monoclinic Ca₂SnVO₆ (P2₁/c, monoclinic) (at 600 kelvin) was studied in r2SCAN+U, where its median free path (heat carriers) equals 13 nm, its median speed (heat carriers) equals 3.7 km/s and its median lifetime (heat carriers) equals 3.3 ps. Within DFT-r2SCAN, Zn2Sc2O5 (R3m) is found to have a nearest neighbours (Sc–O) of 1.93 Å and a nearest neighbours (Zn–O) of 1.95 Å. triclinic BaCrP₂O₇ (P1̄, triclinic) was studied in r2SCAN+U and HSE06, where its electronic permittivity equals 2.83, its ionic permittivity equals 6.10, its refractive index equals 1.68, its birefringence equals 0.045, its reflectance below the gap equals 0.065 and its electronic polarisability equals 13.1 Å³ per formula unit. Within DFT-r2SCAN, rhombohedral Sr₂CuO₂Br (R3̄m, rhombohedral) (at 600 kelvin) is found to have a frequency below which heat is carried in 100 nm grains (50%) of 64 cm-1 and a frequency below which heat is carried in 100 nm grains (90%) of 140 cm-1. Ca3ZnMnO6 (R-3c) was studied in r2SCAN+U, where its rms displacement along one axis at 298 K (Ca) equals 0.075 Å, its rms displacement along one axis at 298 K (Zn) equals 0.082 Å, its rms displacement along one axis at 298 K (Mn) equals 0.057 Å and its rms displacement along one axis at 298 K (O) equals 0.083 Å. Ge3O4 (P42/mbc) (at 600 K) was studied in DFT-r2SCAN, where its cubic forces at classical thermal displacements percent of harmonic equals 20, its four phonon percent of heat carrying phonons scattering equals 9 and its tunnelling percent of conductivity equals 13. Within DFT-r2SCAN, monoclinic AgSiF₅ (C2/c, monoclinic) is found to have an isochoric specific heat at 298 K of 0.579 J/(g K). α-WB was studied in DFT-r2SCAN, where its highest mode slope equals 3.4 cm-1/GPa, its highest mode Gruneisen parameter equals 1.88, its least Gruneisen parameter of modes from 50 cm-1 equals 1.58 and its bulk modulus equals 361 GPa. As measured, it has a bulk modulus of 381 GPa (powder, radial X-ray diffraction in a diamond anvil cell to 36 GPa). Within r2SCAN + spin-orbit coupling, c-Zr₃N₄ (remark: The undoped crystal's own electrons and holes change the coefficient by 10 μV/K or more up to 10¹⁸ per cm³ at 900 K, and the second set's often at heavier doping and lower temperature too. Those values hang on the gap, and on giving electrons and holes the same relaxation time. r2SCAN usually makes a gap too narrow. HSE06 gives these bands a gap of 1.53 eV) is found to have a undoped Seebeck coefficient (600 K) of -284 μV/K and a undoped Seebeck coefficient (900 K) of -183 μV/K. V3W(PO4)6 (P1) was studied in r2SCAN+U and HSE06, where its electronic permittivity equals 3.60, its ionic permittivity equals 9.87, its refractive index equals 1.90, its birefringence equals 0.061, its reflectance below the gap equals 0.096 and its electronic polarisability equals 49.2 Å³ per formula unit. Ba2YAuO6 (Fm-3m) was studied in DFT-r2SCAN, where its energy above hull equals 0.0 meV/atom, its cohesive energy equals 5.19 eV/atom, its density equals 7.39 g/cm³ and its formation energy with spin-orbit coupling equals -2.346 eV/atom. rhombohedral NaTlS₂ (R3̄m, rhombohedral) was studied in DFT-r2SCAN, where its mean phonon frequency (Na) equals 145 cm-1, its mean phonon frequency (Tl) equals 74 cm-1 and its mean phonon frequency (S) equals 193 cm-1. Within HSE06 + spin-orbit coupling, electron carriers in monoclinic SrSb₂O₄ (C2/m, monoclinic) is found to have a Seebeck coefficient at 900 K (doping 1e+18 per cm³) of -766 μV/K, a Seebeck coefficient at 900 K (doping 1e+19 per cm³) of -568 μV/K, a Seebeck coefficient at 900 K (doping 1e+20 per cm³) of -372 μV/K and a Seebeck coefficient at 900 K (doping 1e+21 per cm³) of -193 μV/K. Electron carriers in rhombohedral NaLuS₂ (R3̄m, rhombohedral) was studied in r2SCAN + spin-orbit coupling, where its Seebeck coefficient at 600 K (doping 1e+18 per cm³) equals -626 μV/K, its Seebeck coefficient at 600 K (doping 1e+19 per cm³) equals -429 μV/K, its Seebeck coefficient at 600 K (doping 1e+20 per cm³) equals -236 μV/K and its Seebeck coefficient at 600 K (doping 1e+21 per cm³) equals -84 μV/K. Within DFT-r2SCAN, monoclinic CuSc₂B₄O₁₀ (P2₁/c, monoclinic) (at 600 kelvin) is found to have a lattice thermal conductivity of 4.3 W/(m K), an isotopically pure lattice thermal conductivity of 4.4 W/(m K), a lattice thermal conductivity in 100 nm grains of 3.8 W/(m K), a lattice thermal diffusivity of 1.0 mm²/s, an isochoric heat capacity of 4.13 MJ/(m³ K) and a heat capacity weighted anharmonic linewidth percent of frequency of 2.7. alpha-SrCN₂ (Pnma, orthorhombic) was studied in DFT-r2SCAN, where its rms displacement along one axis at 298 K (Sr) equals 0.106 Å, its rms displacement along one axis at 298 K (C) equals 0.104 Å and its rms displacement along one axis at 298 K (N) equals 0.120 Å. inverse spinel MgGa2O4 (Imma) was studied in DFT-r2SCAN, where its electronic permittivity equals 3.58, its ionic permittivity equals 6.31, its refractive index equals 1.89, its birefringence equals 0.004, its reflectance below the gap equals 0.095 and its electronic polarisability equals 7.80 Å³ per formula unit. As measured, MgGa2O4 (spinel, Fd-3m) has a refractive index of 2 (single crystal, at 300 nm, ellipsometry). monoclinic Ba₂Mg₂As₂O (C2/m, monoclinic) (at 300 kelvin) was studied in DFT-r2SCAN, where its lattice thermal conductivity (a) equals 2.4 W/(m K), its lattice thermal conductivity (b) equals 1.9 W/(m K) and its lattice thermal conductivity (c) equals 2.0 W/(m K). Electron carriers in elpasolite Cs₂KScCl₆ (Fm3̄m, cubic) was studied in r2SCAN + spin-orbit coupling, where its Seebeck coefficient at 900 K (doping 1e+18 per cm³) equals -817 μV/K, its Seebeck coefficient at 900 K (doping 1e+19 per cm³) equals -619 μV/K, its Seebeck coefficient at 900 K (doping 1e+20 per cm³) equals -420 μV/K and its Seebeck coefficient at 900 K (doping 1e+21 per cm³) equals -219 μV/K. Within r2SCAN+rVV10, monoclinic MgHgSe₂ (Cm, monoclinic) is found to have a volume of 27.4 Å³ per atom. monoclinic ZrNF (P2₁/c, monoclinic) (at 600 kelvin) was studied in DFT-r2SCAN, where its frequency below which heat is carried in 100 nm grains (50%) equals 141 cm-1 and its frequency below which heat is carried in 100 nm grains (90%) equals 588 cm-1. Within r2SCAN + spin-orbit coupling, electrons in Ba6HfO8 (Fm-3m) is found to have a Seebeck coefficient at 600 K (doping 1e+18 per cm³) of -528 μV/K, a Seebeck coefficient at 600 K (doping 1e+19 per cm³) of -332 μV/K, a Seebeck coefficient at 600 K (doping 1e+20 per cm³) of -156 μV/K and a Seebeck coefficient at 600 K (doping 1e+21 per cm³) of -90 μV/K. Within DFT-r2SCAN, hexagonal Zr₅Sn₃Si (P6₃/mcm, hexagonal) is found to have a mean phonon frequency (Zr) of 158 cm-1, a mean phonon frequency (Sn) of 133 cm-1 and a mean phonon frequency (Si) of 310 cm-1. Within r2SCAN+rVV10, trigonal WMoSeS₃ (P3m1, trigonal) (at 300 kelvin) is found to have a cubic forces at classical thermal displacements percent of harmonic of 12, a four phonon percent of heat carrying phonons scattering of 3 and a tunnelling percent of conductivity of 0.00. Within DFT-r2SCAN, LaIr2As2 (P4/nmm) is found to have a percent change of axes for 1 percent of volume (a) of 0.37 and a percent change of axes for 1 percent of volume (c) of 0.27. Within DFT-HSE06, Ca3MoO6 (C2/m) is found to have an electronic permittivity of 4.08, a refractive index of 2.02, a birefringence of 0.036, a reflectance below the gap of 0.114 and an electronic polarisability of 15.8 Å³ per formula unit. monoclinic CsY(SeO₃)Cl₂ (P2₁/c, monoclinic) was studied in r2SCAN and r2SCAN+rVV10, where its electronic permittivity equals 2.75, its ionic permittivity equals 4.27, its refractive index equals 1.66, its birefringence equals 0.084, its reflectance below the gap equals 0.061 and its electronic polarisability equals 17.3 Å³ per formula unit. Within r2SCAN+rVV10, rhombohedral MgAl₂Se₄ (R3̄m, rhombohedral) is found to have a rms displacement at 298 K (Mg, c) of 0.129 Å, a rms displacement at 298 K (Mg, perpendicular to c) of 0.114 Å, a rms displacement at 298 K (Al, c) of 0.106 Å, a rms displacement at 298 K (Al, perpendicular to c) of 0.099 Å, a rms displacement at 298 K (Se, c) of 0.104 Å and a rms displacement at 298 K (Se, perpendicular to c) of 0.101 Å. Hole transport in monoclinic Ba₃SrMg₄F₁₆ (Cm, monoclinic) was studied in r2SCAN + spin-orbit coupling (remark: The holes are so heavy that they may hop rather than move in bands, which the calculation assumes), where its Seebeck coefficient at 300 K (doping 1e+18 per cm³) equals 714 μV/K, its Seebeck coefficient at 300 K (doping 1e+19 per cm³) equals 515 μV/K, its Seebeck coefficient at 300 K (doping 1e+20 per cm³) equals 316 μV/K and its Seebeck coefficient at 300 K (doping 1e+21 per cm³) equals 109 μV/K. Mn3(BO3)2 (Pnnm) was studied in PBEsol+U, where its highest polar longitudinal frequency equals 1359 cm-1. Within r2SCAN+rVV10, orthorhombic Ba₂CdS₃ (Pnma, orthorhombic) (at 300 kelvin) is found to have a frequency below which heat is carried (50%) of 38 cm-1 and a frequency below which heat is carried (90%) of 93 cm-1. Within DFT-r2SCAN, tetragonal GaAlN₂ (I4̄2d, tetragonal) is found to have a largest longitudinal e of 0.50 C/m², a largest longitudinal d of 1.4 pC/N, a largest shear d of 2.5 pC/N, a size of hydrostatic d of 0.0 pC/N, a largest longitudinal g of 17.8 mV m/N and a largest thickness coupling k2 of 0.7 %.